PBE+D3(BJ) gives an ultrathin sheet of rhombohedral molybdenum disulfide (layer number N = 1) a valence band maximum below the vacuum level of 5.89 eV. When MoS2 (2H monolayer, P63/mmc) is measured, the ionisation energy is 6.02 eV (monolayer, UPS).
WC gives the (110) surface of CsTlClI (space group P4mm) (3.4 Å film) a valence band maximum below the vacuum level of 4.88 eV.
PBEsol gives the (111) surface of L12 TiZn3 (space group Pm-3m) (8.9 Å film) a mean nearest-neighbour distance of 2.614 Å, an extent of the slab's atomic coordinates along the surface normal of 6.831 Å and a shortest nearest-neighbor distance of 2.597 Å.
r2SCAN gives Al4 Mg1 N8 Zn5 (space group #5) a direction-averaged hole mass mh (harmonic mean) of 1.338 m_e.
SCAN predicts that Br substituting for Cl (next to 2 Ti) in a sheet of ZnTiO2Cl2 (1 in 8) (remark: doubtful: it includes the strain energy of another functional's geometry) has a substitution energy of 0.41 eV.
PBE gives the orthorhombic platinum silicide(001) surface (t_film = 15.0 Å) a surface energy per unit area of 1.45 J/m2.
PBE gives B-site N (NB) in B1 In1 Sc3 (space group #166) (1 of 7 replaced) a substitution energy of -3.74 eV.
PBE gives the (11-20) surface of InAlNSb (space group R3m) (5.8 Å film) (remark: doubtful) an electronic DOS in a window of about ±0.2 eV centered on the Fermi energy of 0.157 states/eV per atom.
PBEsol predicts that Sn-site In (InSn) in a sheet of tin monoxide (SnO) (with 5.56% indium) (remark: doubtful: the average over energy may be far from the value at the Fermi level itself, and can even change the other way) has an electronic DOS in a window of about ±0.4 eV centered on the Fermi energy of 0.085 states/eV per atom.
PBE predicts that gamma-Fe2SiO4 (space group Fd-3m) has an electronic DOS in a window of about ±0.4 eV centered on the Fermi energy of 0.428 states/eV per atom, a spin polarization ratio near the Fermi energy of -99.90 % and a largest local spin magnetic moment μ_spin of 3.583 μB. In experiments on Fe2SiO4 (olivine, Pnma), the ordered moment is 3.9 μB (for Fe, Fe II site, neutron diffraction).
r2SCAN+D3(BJ) gives a sheet of Sn2Pt2S7Se (space group Cm) (1 layer) (remark: doubtful) a valence band maximum below the vacuum level of 6.61 eV.
HSE06@PBE gives an ultrathin sheet of Bi1 Sb3 Se2 Te4 (space group #6) (layer number N = 1) an EA of 4.07 eV.
LDA gives Al3 B1 P4 (space group #215) (remark: doubtful) a low-frequency dielectric constant of 11.3.
MACE-MPA-0 (machine-learned potential) gives SrPbHfTiO6 (space group I-4) an average volume per atom of 13.2 Å³ per atom.
PBEsol gives a (100)-oriented surface of niobium arsenide (NbAs) (space group #109) (t_film = 5.2 Å) an electron work function of 4.49 eV.
r2SCAN predicts that the cinnabar-type mercury telluride(10-10) surface (t_film = 5.5 Å) (remark: doubtful: it includes the strain energy of another functional's geometry) has a surface energy per unit area of 0.38 J/m2.
PBE predicts that the ordered Ga0.5Al0.5Sb(010) surface (space group #8) (t_film = 5.6 Å) has an electronic DOS in a window of about ±0.2 eV centered on the Fermi energy of 0.354 states/eV per atom.
HSE06@PBE predicts that the Ca1 Mg2 Sb2(0001) surface (space group #164) (t_film = 22.4 Å) has a calculated lowest direct bandgap of 2.317 eV.
PBE predicts that the C1 N2 Ti3(10-10) surface (space group #164) (t_film = 5.2 Å) has an electron work function of 3.74 eV.
r2SCAN gives a sheet of SiS2 a ΔEf of -0.77 eV per atom.
r2SCAN gives In1 N5 Sc2 Y2 (space group #12) a calculated band gap of 1.16 eV.
PBE gives Au1 Co1 Si4 (space group #166) an a-axis lattice constant of 3.910 Å, a cell length c of 20.86 Å, a ρ_calc of 6.641 g cm⁻³, a mean nearest-neighbour distance of 2.357 Å and a shortest nearest-neighbor distance of 2.282 Å.
PBEsol gives the In1 N3 Ti2(10-10) surface (space group #164) (t_film = 10.6 Å) an electron work function of 3.74 eV.
PBEsol predicts that Cd1 Hg1 Mg3 S1 Se4 (space group #6) has a direction-averaged hole mass mh (harmonic mean) of 0.262 m_e and an alloy formation enthalpy from the R3m parent compounds Cd4HgSSe4 and Mg4HgSSe4 of 2.007 meV atom⁻¹.